Calculated properties

MgVO2 (magnesium vanadium oxide) [Fd-3m]
functional: r²SCAN+U
gap slope with pressure: 33.0 meV/GPa
theoretical gap slope with log volume: -5.80 eV
theoretical least direct gap slope with log volume: -5.80 eV
log moment slope with log volume: 0.25
hydrostatic bulk modulus: 176 GPa

C5H6N2O4 [P-1]
functional: r²SCAN+rVV10
gap slope with pressure: -38.7 meV/GPa
theoretical gap slope with log volume: 0.60 eV
theoretical least direct gap slope with log volume: 0.72 eV
hydrostatic bulk modulus: 15.4 GPa

HfIrCuSn intermetallic [F-43m]
functional: r2SCAN
gap slope with pressure: 5.5 meV/GPa
theoretical gap slope with log volume: -1.00 eV
theoretical least direct gap slope with log volume: -2.71 eV
hydrostatic bulk modulus: 181 GPa

Ca1 Ge1 O3 [R-3]
functional: r2SCAN
gap slope with pressure: 56.8 meV/GPa
theoretical gap slope with log volume: -8.85 eV
theoretical least direct gap slope with log volume: -9.70 eV
hydrostatic bulk modulus: 156 GPa
experiment: Ca1 Ge1 O3 (orthorhombic perovskite, Pnma): bulk modulus 194 GPa (single crystal, high-pressure single-crystal X-ray diffraction)

BiOsSe (bismuth osmium selenide) [P21/c]
functional: r2SCAN
gap slope with pressure: 19.5 meV/GPa
theoretical gap slope with log volume: -2.55 eV
theoretical least direct gap slope with log volume: -2.31 eV
hydrostatic bulk modulus: 130 GPa

Tl2ZrSe3 (thallium zirconium selenide) [P21/m]
functional: r²SCAN+rVV10
gap slope with pressure: -127 meV/GPa
theoretical gap slope with log volume: 4.43 eV
theoretical least direct gap slope with log volume: 4.40 eV
hydrostatic bulk modulus: 34.9 GPa

CaY2F8 (calcium yttrium fluoride) [Fmm2]
functional: r2SCAN
gap slope with pressure: 46.3 meV/GPa
theoretical gap slope with log volume: -3.58 eV
theoretical least direct gap slope with log volume: -3.42 eV
hydrostatic bulk modulus: 77.3 GPa

Ba2CaAl2As4 (barium calcium aluminum arsenide) [C2/m]
functional: r²SCAN+rVV10
gap slope with pressure: -41.0 meV/GPa
theoretical gap slope with log volume: 1.93 eV
theoretical least direct gap slope with log volume: 1.92 eV
hydrostatic bulk modulus: 47.1 GPa

BaSn2O3 [Cmcm]
functional: r2SCAN
gap slope with pressure: -54.8 meV/GPa
theoretical gap slope with log volume: 2.47 eV
theoretical least direct gap slope with log volume: 2.89 eV
hydrostatic bulk modulus: 45.0 GPa

Nb2Ru3Si2 (niobium ruthenium silicide) [R3m]
functional: r2SCAN
gap slope with pressure: -3.5 meV/GPa
theoretical gap slope with log volume: 0.84 eV
theoretical least direct gap slope with log volume: 1.84 eV
hydrostatic bulk modulus: 237 GPa

Ag2 Cd1 Ga2 S8 Zn3 [P1]
functional: r2SCAN
gap slope with pressure: 51.0 meV/GPa
theoretical gap slope with log volume: -3.59 eV
theoretical least direct gap slope with log volume: -3.59 eV
hydrostatic bulk modulus: 70.4 GPa

Ga1 Mg2 N4 Sb1 [Pmn21]
functional: r2SCAN
gap slope with pressure: 36.5 meV/GPa
theoretical gap slope with log volume: -5.23 eV
theoretical least direct gap slope with log volume: -5.23 eV
hydrostatic bulk modulus: 143 GPa

Cl5 Fr2 Nb1 S1 [I4mm]
functional: r²SCAN+rVV10
gap slope with pressure: -53.3 meV/GPa
theoretical gap slope with log volume: 0.80 eV
theoretical least direct gap slope with log volume: 0.70 eV
hydrostatic bulk modulus: 15.1 GPa

As2 Ca1 O8 Zn2 [P-1]
functional: r2SCAN
gap slope with pressure: 33.6 meV/GPa
theoretical gap slope with log volume: -1.92 eV
theoretical least direct gap slope with log volume: -2.06 eV
hydrostatic bulk modulus: 57.0 GPa

Ba2 N2 O12 Si6 Sr1 [P-3]
functional: r2SCAN
gap slope with pressure: 35.4 meV/GPa
theoretical gap slope with log volume: -2.79 eV
theoretical least direct gap slope with log volume: -3.82 eV
hydrostatic bulk modulus: 78.8 GPa

NiCo3O8 (nickel cobalt oxide) [R-3m]
functional: r²SCAN+U+rVV10
gap slope with pressure: -38.0 meV/GPa
theoretical gap slope with log volume: 1.83 eV
theoretical least direct gap slope with log volume: 3.44 eV
log moment slope with log volume: 0.26
hydrostatic bulk modulus: 48.1 GPa